Crystal	Space group	Method	Result	measured
WCu$_6$Ti$_5$	Cmmm	DFT (r2SCAN)	density 7.877 g/cm³; mean distance to the nearest neighbour 2.530 Å; lattice constant a 4.273 Å; lattice constant b 12.83 Å; lattice constant c 6.188 Å; mean distance from the Cu site to its 8 nearest neighbours 2.636 Å	-
IrNi$_4$	Immm	DFT (r2SCAN)	density 12.37 g/cm³; mean distance to the nearest neighbour 2.451 Å; lattice constant a 2.554 Å; lattice constant b 3.563 Å; lattice constant c 12.60 Å; mean distance from the Ir site to its 12 nearest neighbours 2.557 Å	-
Ta$_4$Ru$_5$Ag	C2/m	DFT (r2SCAN)	density 14.15 g/cm³; mean distance to the nearest neighbour 2.638 Å; lattice constant a 14.47 Å; lattice constant b 4.237 Å; lattice constant c 5.420 Å; β of the conventional cell 109.1 °	-
InSn2Sb3	Cmcm	DFT (r2SCAN)	density 6.918 g/cm³; mean distance to the nearest neighbour 3.045 Å; lattice constant a 6.123 Å; lattice constant b 18.48 Å; lattice constant c 6.089 Å; mean distance from the In site to its 4 nearest neighbours 3.053 Å	-
ZrPtSSe$_3$	Cm	HSE06+D3	density 6.754 g/cm³; mean distance to the nearest neighbour 2.498 Å; lattice constant a 12.37 Å; lattice constant b 3.692 Å; lattice constant c 6.075 Å; β of the conventional cell 100.2 °	-
Lu$_2$SeO$_5$	Aem2	r²SCAN+D3(BJ)	density 7.782 g/cm³; mean distance to the nearest neighbour 1.897 Å; lattice constant a 10.53 Å; lattice constant b 15.65 Å; lattice constant c 5.272 Å; mean distance from the Lu site to its first shell of neighbours 2.133 Å	-
Ba$_4$Sr$_3$MgSn$_4$	Pm	hybrid DFT (HSE06)	density 4.605 g/cm³; mean distance to the nearest neighbour 3.390 Å; lattice constant a 8.853 Å; lattice constant b 5.347 Å; lattice constant c 9.993 Å; β of the conventional cell 91.55 °	-
Ba$_3$SiO	Pm-3m	DFT (r2SCAN)	density 4.911 g/cm³; mean distance to the nearest neighbour 2.903 Å; lattice constant a 5.363 Å; mean distance from the Ba site to its 2 nearest neighbours 2.681 Å	-
Sr$_3$CdPtO$_6$	R-3c	DFT (PBEsol)	density 7.196 g/cm³; mean distance to the nearest neighbour 2.193 Å; lattice constant a 9.551 Å; lattice constant c 11.68 Å; mean distance from the Cd site to its 4 nearest neighbours 2.340 Å	a = 9.641, c = 11.594 Å (293 K, diffraction)
Hg$_2$STe	I-42d	DFT (PBEsol)	density 7.830 g/cm³; mean distance to the nearest neighbour 2.629 Å; lattice constant a 6.207 Å; lattice constant c 12.35 Å; mean distance from the Hg site to its 4 nearest neighbours 2.688 Å	-
Al$_2$P$_4$N$_3$As$_3$	Amm2	r²SCAN+D3(BJ)	density 3.535 g/cm³; mean distance to the nearest neighbour 1.951 Å; lattice constant a 5.148 Å; lattice constant b 3.367 Å; lattice constant c 24.10 Å	-
BaCaNb2O6	P4/mmm	DFT (r2SCAN)	density 5.747 g/cm³; mean distance to the nearest neighbour 2.188 Å; lattice constant a 5.734 Å; lattice constant c 4.035 Å; mean distance from the Nb site to its 6 nearest neighbours 2.024 Å	-